Calculated properties

| Compound | Space group | Case | Theory | Remark | Result | measured |
|---|---|---|---|---|---|---|
| Na2NbO6Ta | R3 | - | DFT (PBE) | - | formation enthalpy -2.58 eV atom⁻¹ | - |
| Ca2GeN4Ti | I-4 | biaxially strained by -1% in the (001) plane | PET-OMat-S+D3(BJ) (machine-learned potential) | - | strain energy per atom 0.475 meV per atom; average in-plane stress (tensile positive) -0.540 GPa | - |
| rock-salt NbC | Fm-3m | - | DFT (r2SCAN) | - | density of states N(E) averaged over approximately EF ± 0.2 eV 0.350 states/eV per atom; average Fermi velocity 8.501 10⁵ m/s | - |
| chromium ditelluride (CrTe2) | Pa-3 | - | DFT (PBEsol) | doubtful: differences from other cells or methods may come from unequal k-meshes, smearings or other settings | spin polarization near EF 2.60 % | - |
| N8O6ScSi6Y3 | Cm | +1% uniaxial deformation along [100], cell otherwise fixed | SevenNet-0 (machine-learned potential) | - | strain energy per atom 1.005 meV per atom; σ (uniaxial, tension positive) 2.689 GPa | - |
| Nb7Ti | P2/m | - | SevenNet-0 (machine-learned potential) | - | lowest optical phonon frequency at Γ (imaginary shown as negative) 56.82 1/cm | - |
| AlInO3 | R32 | biaxially strained by +1% in the (10-10) plane | PET-MAD-S 1.6 (machine-learned potential) | - | strain energy per atom 2.383 meV per atom; average in-plane stress (tensile positive) 3.487 GPa | - |
| Sr2BiNbO6 | P4/mmm | - | SevenNet-l3i5 (machine-learned potential) | without LO-TO splitting | top zone-centre optical mode 677 1/cm | - |
| HfTi4N5 | I4/m | - | GFN1-xTB (tight binding) | - | bulk elastic modulus 222 GPa | - |
| carborundum (SiC) | P-6m2 | - | DFT (PBE) | doubtful: it includes the strain energy of another functional's geometry | formation enthalpy 1.04 eV atom⁻¹ | SiC (F-43m): formation enthalpy -73.1 kJ/mol (give or take 0.033, at 298 K) |
| Ga2InN4Sb | P-42m | - | DFT-LDA | - | formation enthalpy -0.10 eV atom⁻¹ | - |
| Cu2Li7N3 | R-3m | - | PBE+D3 | - | formation enthalpy -0.43 eV atom⁻¹ | - |
| InSbTe4 | Cmmm | - | DFT (PBE) | - | lowest optical phonon frequency at Γ (imaginary shown as negative) -61.95 1/cm | - |
| vanadium tribromide (VBr3) | - | nanosheet, isotropic in-plane strain of +1.5% | LAK | - | magnetization M 0.50 μB per atom | - |
| FeRu2V | Fm-3m | - | DFT (r2SCAN) | - | formation enthalpy -0.22 eV atom⁻¹ | - |
| Si2Sn | Imm2 | - | DFT (PBEsol) | - | calculated band gap Eg 0.21 eV | - |
| BrCsGeI2 | Pmmm | biaxially strained by +1% in the (001) plane | DFT (PBEsol) | without LO-TO splitting | top zone-centre optical mode 141 1/cm | - |
| GeMoSi5W2 | Cm | - | WC | - | density of states N(E) averaged over approximately EF ± 0.2 eV 0.097 states/eV per atom | - |
| Ca3Cl2Cu2O4 | I4/mmm | uniaxial strain ε = -2.4% along [001] | DFT (PBEsol) | - | V/N 13.8 Å3/atom | - |
| CdTe3Zn2 | P6_3mc | - | DFT (r2SCAN) | - | electron effective mass m* 0.11 m_0 | - |
| inverse spinel ferrosoferric oxide | - | at p = 8 GPa | DFT (PBEsol) | - | V/N 9.7 Å3/atom | Fe3O4 (Fd-3m) at ambient pressure: volume 10.50 Å³/atom (diffraction) |
| Al2Ba3Si2 | Immm | biaxially strained by -1.5% in the (100) plane | DFT (PBEsol) | - | density of states N(E) averaged over approximately EF ± 0.2 eV 0.535 states/eV per atom; strain energy per atom 3.737 meV per atom; average in-plane stress (tensile positive) -1.290 GPa | - |
| cobalt dichloride (CoCl2) | - | nanosheet | DFT (PBE) | - | ionization energy 6.07 eV | - |
| O4RuTi | P2_1/c | - | DFT (PBE) | - | magnetization M 0.11 μB per atom | - |
| SnI4 | P-43m | - | r2SCAN+D3(BJ) | - | G_Hill 3.55 GPa; VRH Young's modulus 8.70 GPa; elastic stiffness c11 9.01 GPa; elastic stiffness c12 3.37 GPa; elastic stiffness c44 4.14 GPa | - |
| rhombohedral germanium(II) telluride | - | biaxially strained by +2.25% in the (0001) plane | DFT-LDA | - | lowest optical phonon frequency at Γ (imaginary shown as negative) 31.47 1/cm | - |
| GePd4Si | Pmmn | at p = 4 GPa | DFT (PBE) | - | V/N 14.5 Å3/atom | - |
| hcp copper | P6_3/mmc | - | DFT (PBE) | - | density of states N(E) averaged over approximately EF ± 0.2 eV 0.332 states/eV per atom; average Fermi velocity 9.613 10⁵ m/s; G_Hill 49.56 GPa; VRH Young's modulus 132.8 GPa; elastic stiffness c11 209.7 GPa; elastic stiffness c12 118.1 GPa | Cu (Fm-3m): shear modulus 46 GPa (99.90% pure); Cu (fcc, Fm-3m): Young's modulus 117 GPa |
| Cu2Pd5 | C2/m | shear strain of +3.6% between the [100] and [010] directions | DFT (PBE) | - | ⟨dNN⟩ 2.638 Å; shortest Pd–X distance (X in the first shell) 2.611 Å; longest Pd–X distance (X = first-shell neighbor) 2.867 Å | - |
| AlGa2N3 | Imm2 | - | WC | - | calculated minimum direct band gap 2.420 eV | AlGa2N3 (alloy, P63mc): band gap 4.09 eV (film, photoluminescence peak) |
| GeNiPt | Pm | - | DFT (PBE) | - | unit cell dimension a 6.497 Å; lattice constant b 3.634 Å; cell parameter along the c axis 7.342 Å; density 12.51 g/cm3; ⟨dNN⟩ 2.398 Å; conventional-cell β 91.02 deg | - |
| NiS4Ta2 | - | nanosheet, in the LiTa2S4 lattice | DFT (PBEsol) | - | ⟨dNN⟩ 2.411 Å; height difference Δz between the highest and lowest atoms 8.881 Å; average distance from the Ni site to its 6 nearest neighbors 2.339 Å | - |